Simulation summary

Within DFT-LDA, the (11-20) facet of wurtzite InAs (8.5-Å-thick slab) is found to have a calculated smallest direct gap of 1.071 eV. Measurements on InAs (wurtzite, P63mc) find a band gap of 0.44 eV (nanostructure, 300 K, polarized photocurrent spectroscopy). SnGeBi4Se8 [Cm, monoclinic] was studied in PBE+D3(BJ), where its volume equals 27 Å³/atom. Within r²SCAN+rVV10, the point defect Si_B (site 6 of 6) in B2NAs [Pm, monoclinic] (Si doping level: 16.7%) is found to have a density of states within about 0.4 eV of the Fermi level of 0.136 states/eV per atom. Within GGA-PBEsol, the neutral point defect S_i in Cu2InGaS4 [I-4, tetragonal] (vs. pure elements, 32 atoms/cell) (remark: doubtful: it includes the strain energy of another functional's geometry) is found to have a formation energy of 1.4 eV.